cubic boron monoarsenide / DFT (PBEsol) / average volume per atom: 13.7 Å^3/atom; vs measured: volume = 13.63 Å³/atom (diffraction)
AgInSeTe [I212121] / PET-OMAD-S (machine-learned potential) / average volume per atom: 30.1 Å^3/atom
geversite (platinum diantimonide) / PET-MAD-S 1.6 (machine-learned potential) / average volume per atom: 23.1 Å^3/atom; vs measured: volume = 22.28 Å³/atom (diffraction)
rhombohedral AgAuCoPb [R-3m], pressurized to 5 GPa / EAM (force field) / average volume per atom: 17.7 Å^3/atom
Sn2GeSi [Pmm2], -2% biaxial strain in the (001) plane / DFT (LDA) / average volume per atom: 26.3 Å^3/atom
GeSiO4 [Pmn21] / MACE-MPA-0 (machine-learned potential) / average volume per atom: 8.9 Å^3/atom
Ga2AlN3 [P3m1] / DFT (LDA) / average volume per atom: 10.8 Å^3/atom
tetragonal Ca2NbO6Sn [P4/mmm] / SevenNet-l3i5 (machine-learned potential) / average volume per atom: 13.5 Å^3/atom
aluminium nitride, +2% (0001) biaxial strain / DFT (PBEsol) / average volume per atom: 10.7 Å^3/atom; vs measured: unstrained AlN (P63mc): volume = 10.43 Å³/atom (diffraction)
rhombohedral CdCs2O6SSe [R-3m], ordering with R-3m symmetry, 100% of pairs unlike / DFT (r2SCAN) / average volume per atom: 18.3 Å^3/atom
cubic Ga4NSb3 [P-43m] / DFT (PBEsol) / average volume per atom: 23.3 Å^3/atom
orthorhombic Ag2BrCl3Na2 [Pmm2] / DFT (PBE) / average volume per atom: 23.5 Å^3/atom